Simulation summary

Nb₃Se₄ in P6₃/m, hexagonal
functional: r²SCAN
c33: 172.4 GPa
c44: 63.17 GPa
polycrystalline Poisson's ratio ν (Hill average): 0.248
vL (polycrystal): 4.679 km/s
vt (polycrystal): 2.710 km/s
Debye temperature ΘD from the average sound velocity: 319.4 K

UAgGa in P6₃/mmc, hexagonal
functional: GGA-PBEsol
cell volume per atom: 18.7 Å3/atom

Li₂CdSi in Fm3̄m, cubic
functional: SevenNet-0 (machine-learned potential)
c11: 36.12 GPa
c12: 43.25 GPa
c44: 37.00 GPa

NbPbAs in P4/nmm, tetragonal
functional: SevenNet-l3i5 (machine-learned potential)
heat of formation: 0.16 eV/atom

Ti₂MoRuN₄ in P6̄m2, hexagonal
functional: LAK
remark: doubtful: it includes the strain energy of another functional's geometry
heat of formation: -0.72 eV/atom

Zr5Bi4 in P63/mcm
functional: r²SCAN
density of electronic states g(E) within roughly 0.4 eV on either side of the Fermi level: 0.629 states/eV per atom

Gd2NiAl4Si2 in I4/mmm
functional: PBEsol+DMFT
long-time d-shell moment in the paramagnet (maximum over sites): 0.006 Bohr magnetons
largest unscreened (instantaneous) d-shell local moment: 0.951 Bohr magnetons
quasiparticle mass enhancement 1/Z: 1.013

CsCr5Te8 in C2/m, at 0.5 GPa
functional: HSE
max. atomic spin moment ms: 3.415 Bohr magnetons

Y₂CoMoO₆ in R3̄, rhombohedral
functional: r2SCAN-L
remark: not the ground state
net magnetization: 0.30 μB/atom

SrPbZn2O2S2 in P3m1, +1.2% uniaxial strain along [11-20]
functional: r2SCAN+rVV10
length of lattice vector a: 3.857 angstrom
c-axis lattice parameter: 11.80 angstrom
density: 5.653 g/cc
nearest-neighbor distance averaged over all atoms: 2.147 angstrom
min. O–1NN distance: 1.903 angstrom
maximum first-shell bond length around oxygen: 1.920 angstrom

CaHfNb₂O₈ in I4̄m2, tetragonal
functional: SCAN+rVV10
CBM effective mass: 0.82 mₑ

CaPO₃ in R3̄, rhombohedral
functional: HLE17
harmonic average of the effective mass of holes over crystal directions: 1.152 mₑ
median photon energy hν for optical transitions: 7.238 eV

BaCoZnAl in R3m, rhombohedral, +1.5% biaxial strain in the (11-20) plane
functional: CHGNet 0.3.0 (machine-learned potential)
strain energy: 1.999 meV per atom
average of the two in-plane principal stresses (tension taken as positive): 0.912 GPa

FeTlAl in I4mm, tetragonal, on the lattice of FeGeAl
functional: MGGAC
remark: doubtful: the gap is so narrow that the bands may be crossed or inverted
theoretical minimum direct band gap: 0.456 eV

Cu6Ga2BiSb in P-6m2
functional: GGA-PBEsol
589 nm reflectivity: 75.08 %
real part of the complex refractive index at 589 nm: 1.878
k at 589 nm: 4.676
real part of the complex refractive index at 193 nm: 0.825
k at 193 nm: 2.103

In₄SbAs₃Sn₄S₄ in R3m, rhombohedral
functional: DFT-LDA
theoretical bandgap: 0.00 eV

Cd₅ZnSTe₅ in P3m1, trigonal
functional: Stillinger-Weber (force field)
lowest zone-centre optic mode frequency (negative when imaginary): 26.09 cm⁻¹

C8H4N2S2 in P21/c, at 1.5 GPa
functional: r2SCAN+D4
cell volume per atom: 10.6 Å3/atom
measured: C8H4N2S2 (P21/c) at ambient pressure: volume = 11.69 Å³/atom (153 K, diffraction)

Ba2MnTeO6 in P4/mmm, P4/mmm order with 67% unlike pairs
functional: GGA-PBEsol
theoretical bandgap: 0.00 eV

Ga4AlInN6 in Cmmm, -0.8% uniaxial strain along [001]
functional: PET-OMat-S (machine-learned potential)
lowest zone-centre optic mode frequency (negative when imaginary): 23.07 cm⁻¹

Zr₄TaC₅ in I4/m, tetragonal
functional: HSE
theoretical bandgap: 0.00 eV

Co₂LiSi in Fm3̄m, cubic
functional: PET-OMat-S (machine-learned potential)
bulk elastic modulus: 169 GPa

C₈H₄N₂Se₂ in P2₁/c, monoclinic
functional: rVV10
lowest zone-centre optic mode frequency (negative when imaginary): 33.90 cm⁻¹

Pb2Cr3As2O2 in I-4m2, -1% biaxial strain in the (001) plane
functional: r²SCAN
remark: doubtful: it relaxed to a cell whose proportions differ from the given one's by over 8%
density of electronic states g(E) within roughly 0.2 eV on either side of the Fermi level: 0.375 states/eV per atom
electron spin polarization in an energy window around EF: 31.90 %
max. atomic spin moment ms: 3.493 Bohr magnetons
strain energy: 1.567 meV per atom
average of the two in-plane principal stresses (tension taken as positive): -1.321 GPa